Computed values

RbKI2O6 (Pm); DFT (PBEsol); electron effective mass: 0.44 m_0
InGa3Al4P8 (R3m); DFT-LDA; E_form: -0.49 eV/atom
ZrCu2Ga (P63/mmc), lattice fixed to that of ZrCu2Sn; WC; theoretical VBM–CBM gap: 0.00 eV
RbKNaSb (F-43m); DFT-LDA; Voigt–Reuss–Hill shear modulus: 10.44 GPa; isotropic Young's modulus in the Voigt–Reuss–Hill (VRH) scheme: 26.72 GPa; C11: 32.07 GPa; C12: 14.31 GPa; C44: 11.62 GPa
GaBP2 (P-4m2); r2SCAN meta-GGA; atomic volume: 15.6 Å³/atom
half-Heusler ScPtSb (F-43m), -3% biaxial strain in the (110) plane; HSE06 hybrid DFT; theoretical min. direct gap: 1.320 eV
A15 Nb3Ir; SCAN+rVV10; E_form: -0.58 eV/atom
Ti2InN (R-3m); HSE06 hybrid DFT; theoretical VBM–CBM gap: 0.00 eV [experimental value: Ti2InN (Cr2AlC type, P63/mmc): band gap 0 eV (a metal, no gap)]
RbAgTe (P-6m2); DFT (PBEsol); theoretical min. direct gap: 0.468 eV
VTaC (R3m); r2SCAN meta-GGA; volumetric mass density: 10.82 g cm⁻³; average nearest-neighbor distance: 2.070 Å; cell parameter a: 3.041 Å; unit-cell parameter c: 14.03 Å; avg. NN distance at the V site (3 neighbors): 2.016 Å
wurtzite aluminum arsenide; DFT (PBEsol); K0: 72 GPa [experimental value: AlAs (F-43m): bulk modulus 75.3 GPa]
Mo3S3Se2Te (Cm), -1.5% equibiaxial strain in (001); MACE-MPA-0+D3(BJ) (machine-learned potential); atomic volume: 19.4 Å³/atom
Ba2O8IBr3 (C2); r2SCAN meta-GGA; E_form: -0.94 eV/atom
MgCu2Te2 (R-3m); TASK; electron effective mass: 0.35 m_0
ordered Cd0.8Mg0.2S (I-4m2); DFT (PBEsol); lowest optical-branch frequency at the BZ center (negative for an imaginary mode): 42.20 cm⁻¹; average high-frequency dielectric constant: 5.807; directionally averaged long-wavelength refractive index: 2.410
Ti2Mo2N3 (C2/m); HSE06 hybrid DFT; theoretical VBM–CBM gap: 0.00 eV
Al3BN2P2 (P-4m2); DFT (PBEsol); lowest optical-branch frequency at the BZ center (negative for an imaginary mode): 155.7 cm⁻¹; directionally averaged lattice thermal conductivity κL at 300 K: 87.75 W m⁻¹ K⁻¹; phonon thermal conductivity κph in the plane normal to c at 300 K: 101.5 W m⁻¹ K⁻¹; lattice thermal conductivity κL along c at 300 K: 60.34 W m⁻¹ K⁻¹; directionally averaged lattice thermal conductivity at 300 K without isotope scattering: 88.59 W m⁻¹ K⁻¹
anti-La2O3-type magnesium nitride; LC-ωPBE; theoretical VBM–CBM gap: 8.21 eV [experimental value: Mg3N2 (Ia-3): band gap 2.8 eV]
Rb2YbCl4 (I4/mmm); AM05 (remark: 4f levels left out); reciprocal of the direction-averaged inverse hole effective mass: 2.677 m_0
GaAlS2Se (Cm), +0.5% equibiaxial strain in (100); GW (G0W0@HSE06); theoretical VBM–CBM gap: 3.66 eV
HZnOF (Pnma); HSE06 hybrid DFT; atomic volume: 9.6 Å³/atom [experimental value: volume 9.38 Å³/atom (diffraction)]
Ag2SnS2Te (Cmc21); GW (G0W0@r2SCAN); theoretical VBM–CBM gap: 0.87 eV
HgZn2CdTe4 (Pm); DFT (PBEsol); E_form: -0.32 eV/atom
Cs2LiIrO6 (Fm-3m); PBEsol0; theoretical min. direct gap: 2.154 eV
ordered Mg0.5Hg0.5Te (I-42d), at p = 3 GPa; DFT (PBEsol) (remark: doubtful); average high-frequency dielectric constant: 8.667; directionally averaged long-wavelength refractive index: 2.944
CaAg2GeS4 (I222); HSE06 hybrid DFT; atomic volume: 22.4 Å³/atom
manganese aluminum (Pm-3m), +2% equibiaxial strain in (111); SCAN+rVV10; DOS within ~0.2 eV of EF: 0.519 states/eV per atom; Fermi-surface average of vF: 5.169 10⁵ m/s; spin polarisation near the Fermi level: -48.17 %; largest atomic spin magnetic moment: 3.392 μ_B; energy relative to the unstrained structure: 12.65 meV/atom; direction-averaged in-plane stress σip (positive for tension): 6.775 GPa [experimental value: unstrained MnAl (τ, P4/mmm): ordered moment 1.94 μB (for Mn)]
MgRhPtAu (Pmmm); SCAN+rVV10; theoretical VBM–CBM gap: 0.00 eV
SrRh4P3 (P4/mmm); PET-MAD-S 1.6 (machine-learned potential); Voigt–Reuss–Hill shear modulus: 48.77 GPa; isotropic Young's modulus in the Voigt–Reuss–Hill (VRH) scheme: 127.6 GPa; C11: 229.5 GPa; C12: 103.7 GPa; C13: 60.51 GPa; C33: 138.8 GPa
Ba2AgAuSb2 (Pc), uniaxially strained by +1% along [100]; SevenNet-0 (machine-learned potential); energy relative to the unstrained structure: 0.289 meV/atom; uniaxial stress (tension positive): 0.281 GPa
Nb2Os (P-3m1); MS2; DOS within ~0.2 eV of EF: 0.416 states/eV per atom
ZrMoSe2Te2 (P2/m); M06-SX; largest atomic spin magnetic moment: 1.618 μ_B